[r2SCAN+D3(BJ)] monoclinic Au2 In1 Sb1 (#6): calculated VBM–CBM gap = 0.00 eV
[HSE12s] tetragonal Au1 Nb7 (#123): calculated VBM–CBM gap = 0.00 eV
[r2SCAN+rVV10] Ir4PdPt3 (I4/mmm): calculated VBM–CBM gap = 0.00 eV
[HSE12s] tetragonal Hg1 Sb2 (#98): calculated VBM–CBM gap = 0.00 eV
[BEEF-vdW] orthorhombic Ca2 Mn1 O3 (#71), at the lattice parameters of Ca₂CuO₃: calculated VBM–CBM gap = 0.00 eV
[DFT (LDA)] cubic Se1 Ta3 (#223): calculated VBM–CBM gap = 0.00 eV
[r2SCAN+D3(BJ)] tetragonal As4 Ga1 In3 (#115): calculated VBM–CBM gap = 0.16 eV [expt.: In0.75Ga0.25As (alloy, F-43m): band gap 0.57 eV (12 K, band-to-band photoluminescence peak)]
[r2SCAN+rVV10] monoclinic antimony telluride (#8): calculated VBM–CBM gap = 0.16 eV [expt.: Sb2Te3 (phase not stated): band gap 0.3 eV (approximate value, p-type)]
[r2SCAN+rVV10] orthorhombic Ag3 Ca2 (#71): calculated VBM–CBM gap = 0.00 eV
[DFT-HSE06] cubic Laves phase SrPd₂ (#227): calculated VBM–CBM gap = 0.00 eV
[HISS] antiperovskite Sc₃AlC: calculated VBM–CBM gap = 0.00 eV
[DFT-HSE06] Na2SnCl5F (Cm): calculated VBM–CBM gap = 4.07 eV